We ran DFT (PBEsol) on MnRh$_{2}$Al$_{3}$ (space group P4/mmm) (+2% isotropic strain within the (110) plane) and found that its electronic DOS in a window of about ±0.2 eV centered on the Fermi energy is 0.469 states/eV per atom, its spin polarization near the Fermi level is -39.07 %, its maximum site-projected spin moment is 1.892 μB, its ΔE vs. the undeformed cell is 9.901 meV atom⁻¹ and its half-trace of the in-plane stress tensor (compression negative) is 5.952 GPa. When Ca$_{2}$Ga$_{4}$Se$_{3}$S$_{5}$ (space group Pm) is calculated with DFT (PBEsol), the K$_{0}$ is 41 GPa. When MgCd$_{2}$Hg$_{2}$Se$_{5}$ (space group I-4m2) (-3.6% [110] uniaxial strain) is calculated with MACE-MPA-0 (machine-learned potential) (remark: without LO-TO splitting), the highest Γ-point phonon frequency is 276 1/cm. We ran optB86b-vdW on SrPbSO$_{6}$ (space group P312) and found that its V/N is 13.6 Å3/atom. We ran HSE06 hybrid DFT on GaAl$_{3}$As$_{3}$P (space group Pmm2) and found that its computed smallest direct gap is 2.087 eV. When CuO (space group P4$_{2}$/mmc) (+4.5% isotropic strain within the (100) plane) is calculated with HSE06 hybrid DFT, the V/N is 11.3 Å3/atom. Experiment gives unstrained CuO (C2/c) a volume of 10.13 Å³/atom (diffraction). When Y$_{2}$MoO$_{6}$ (space group I-42m) is calculated with PET-OMat-S (machine-learned potential), the minimum optical phonon frequency ω$_{min}$ at the Γ point (imaginary modes negative) is 79.17 1/cm. When sphalerite-type CdTe (+2.25% [001]/[110] shear strain) is calculated with HSE06 hybrid DFT, the computed bandgap is 1.46 eV. Measurements on unstrained CdTe (zinc blende, F-43m) find a band gap of 1.5 eV. We ran r2SCAN+SOC on Ti$_{5}$Mo$_{3}$ (space group P4/mmm) and found that its V/N is 16.3 Å3/atom. When CaRhZn (space group Imma) is calculated with r2SCAN meta-GGA, the dimensionless electron–phonon coupling λ$_{el}$-ph is 0.325 and the electronic mean free path ℓ at 300 K is 6.972 nm. We ran PBEsol+D3 on BaMg$_{3}$Te$_{4}$ (space group Pm-3m) and found that its V/N is 30.9 Å3/atom. We ran LDA (VWN) on 2H-WTe$_{2}$ (space group P6$_{3}$/mmc) ((0001) plane strained biaxially by +2.4%, remaining dimensions unchanged) and found that its computed bandgap is 0.59 eV. Experimentally, WTe2 (1T', 6-layer polytype) has a band gap of 0.06 eV (quantum spin Hall monolayer on bilayer graphene/6H-SiC, scanning tunneling spectroscopy).